Crystal; Symmetry; System; expt.; Method; Remark; Result
Al3AsSb2; P3m1; (11-20) surface, 8.5 Å film; -; DFT-PBE; -; computed direct band gap 1.101 eV
cubic copper diselenide; -; (110)-oriented surface, 6.6 Å film; -; DFT-PBE; -; "⟨d_NN⟩ 2.385 Å; film thickness t from the outermost nuclear positions 6.393 Å; shortest nearest-neighbor distance 2.365 Å"
Bi2InSbTe6; -; Pb(Bi) (site 1 of 2) in a sheet, 1 in 4; -; PBE+D3(BJ); doubtful; vacuum work function 5.04 eV
La2RuMnSi2; P-4m2; -; -; DFT-PBEsol; -; net magnetization 0.37 Bohr magnetons per atom
layered hexagonal aluminium nitride; -; neutral V(N), 48-atom cell; -; DFT-PBE; -; "total magnetization of the cell 1 μ_B; largest local magnetic moment (spin contribution) 0.029 μ_B"
TiCo6Ge6; No. 191; (10-11)-oriented surface, 3.8 Å film; -; DFT-PBE; -; vacuum work function 4.60 eV
nickel monosilicide (NiSi); No. 59; (010)-oriented surface, 14.7 Å film; -; DFT-PBE; -; surface energy 1.60 J/m²
ordered BiSbTe2.5Se0.5; No. 8; (010)-oriented surface, 4.3 Å film; -; MACE-MPA-0 (machine-learned potential); -; surface energy 0.21 J/m²
Li2AuNiO4; No. 119; -; -; DFT (r2SCAN); -; mean density of states in a window of roughly ±0.2 eV centred on E_F 0.269 states/eV per atom
ordered Sn0.2Ge0.2Si0.6; No. 160; Al(Si) (site 2 of 6), 1 in 18; -; DFT (r2SCAN); doubtful; mean density of states in a window of roughly ±0.4 eV centred on E_F 0.097 states/eV per atom
ferroelectric lithium metaniobate; -; -; volume = 10.62 Å³/atom (293 K, diffraction); DFT-PBEsol; -; average volume per atom 10.5 A^3/atom
ordered Hf0.5Ti0.5O2; No. 12; neutral V(O) (site 2 of 4), 36-atom cell, from the pure elements; -; WC; doubtful: it includes the strain energy of another functional's geometry; ΔE_f 6.01 eV
Au2Bi; No. 227; neutral V(Bi), 24-atom cell, Bi-rich; -; PET-MAD-S 1.6 (machine-learned potential); -; ΔE_f 0.72 eV
stannic sulfide (SnS2); No. 227; (001)-oriented surface, 10.4 Å film; bulk SnS2 (CdI2 type, P-3m1): band gap = 2.21 eV (indirect, optical absorption); LAK; -; computed bandgap 1.40 eV
SnO2; -; (100) film, about 12 Å thick, with S for the outermost O; -; hybrid DFT (HSE06); -; electron affinity (EA) 5.92 eV
lutetium orthoniobate (LuNbO4); No. 141; (110)-oriented surface, 7.6 Å film; -; HSE06@PBE; -; ionization energy 8.71 eV
Sr2Hf2Pb2Bi; No. 9; -; -; DFT-PBE; -; "unit cell dimension a 10.49 Å; b lattice parameter 14.47 Å; length of lattice vector c 6.440 Å; density 8.910 g/cm³; ⟨d_NN⟩ 3.057 Å; angle β between the conventional lattice vectors a and c 118.2 deg"
YScIn2N4; No. 166; Mg(Sc), 1 in 4; -; r2SCAN+SOC; doubtful: it includes the strain energy of another functional's geometry; substitution energy 3.73 eV
ordered InAs0.4Sb0.6; No. 8; neutral V(In) (site 5 of 5), 30-atom cell, from the pure elements; -; r2SCAN+D3(BJ); doubtful: it includes the strain energy of another functional's geometry; ΔE_f 3.04 eV
Ca8BiSb3O2; No. 38; -; -; DFT (r2SCAN); -; electron effective mass 0.24 m_0
B2 MnPd; Pm-3m; (110) surface, 13.0 Å film; -; DFT-PBEsol; not the ground state; vacuum work function 4.62 eV
Pb2SSe; R-3m; (11-20) surface, 4.2 Å film; bulk PbS0.5Se0.5 (alloy, Fm-3m): band gap = 0.33 eV (300 K); PW91; -; computed direct band gap 1.842 eV
ordered AlP0.5As0.5; No. 115; neutral P(Al), 32-atom cell; -; DFT (r2SCAN); -; "computed width of the largest electronic gap close to E_F 0.834 eV; computed E_gap (HOMO-LUMO) 0.167 eV"
cubic spinel cadmium indium oxide; -; -; volume = 13.75 Å³/atom (diffraction); DFT-PBE; -; average volume per atom 14.4 A^3/atom